DFT results

## Hf5NbN6 (P-3m1), -0.5% (0001) biaxial strain
r2SCAN results
volume: 11.3 Å³ per atom

## Sn5Si7 (Cm), +1% (001) biaxial strain
PBEsol results
volume: 25.8 Å³ per atom

## laffittite (AgHgAsS3)
r²SCAN+D3(BJ) results
volume: 21.9 Å³ per atom
observed: volume = 21.86 Å³/atom (diffraction)

## wurtzite zinc sulfide (P63mc), -1% (0001) biaxial strain
Stillinger-Weber (force field) results
volume: 19.6 Å³ per atom
observed: unstrained ZnS (P63mc): volume = 19.81 Å³/atom (diffraction)

## zinc silicate-II, -0.75% (001) biaxial strain
PBE results
volume: 11.8 Å³ per atom
observed: unstrained Zn2SiO4 (R-3): volume = 12.42 Å³/atom (diffraction)

## Mg2GeSiO6 (Cc), -1.2% biaxial strain in the (010) plane
SevenNet-0 (machine-learned potential) results
volume: 10.8 Å³ per atom

## HfZrTi2Si2Ge2 (Pm), -3% (100) biaxial strain
PBE results
volume: 16.3 Å³ per atom

## Ti6AlSiC4 (P-6m2), +2% (0001) biaxial strain
MACE-MPA-0 (machine-learned potential) results
volume: 12.7 Å³ per atom